formula & symmetry & system & lab value & theory & volume [Å³ per atom] \\
\hline
FeTe & P63/mmc & - & volume 17.67 Å³/atom (diffraction) & GGA-PBEsol & 17.3 \\
ordered InAs0.4Sb0.6 & I-4m2 & - & - & GGA-PBEsol & 32.0 \\
Cd2MgBeTe3Se & Cm & - & - & GGA-PBEsol & 28.9 \\
Nb2O2IBr3 & P1 & - & - & HSE06+D3(BJ) & 22.9 \\
MnCaSe2O8 & C2/m & - & - & LDA+U & 13.2 \\
Ni2TiZrGe4 & P4mm & under an applied pressure of 10 GPa & - & DFT-LDA & 13.7 \\
ZrMoS2SeTe & P1 & - & - & r2SCAN+D3(BJ) & 22.2 \\
B4PAs2Sb & R3m & - & - & HISS+SOC & 13.9 \\
TiLiTe2 & P-3m1 & - & - & r²SCAN & 23.9 \\
NiIrW2 & Pmmm & - & - & optPBE-vdW & 14.5 \\
Ir & - & uniaxially strained by -0.8% along [110] & unstrained Ir (Fm-3m): volume 14.15 Å³/atom (diffraction) & r2SCAN+rVV10 & 14.2 \\
CaPtCN & P4/nmm & - & - & SCAN & 12.9 \\